First-principles data

MnP-type NiGe, +1.5% uniaxial strain along [010] by r²SCAN => volume 13 Å³/atom; vs lab value: unstrained NiGe (Pnma): volume = 13.40 Å³/atom (diffraction)
VTaNb [I4mm, #107] by AM05 => volume 16 Å³/atom
Hf4AlPb [I422, #97] by r²SCAN => lowest zone-center optical phonon frequency (negative if imaginary) 59.45 cm-1
MgCdZn2O4 [Pmm2, #25] by vdW-DF2 => ΔH_f -2.1 eV atom⁻¹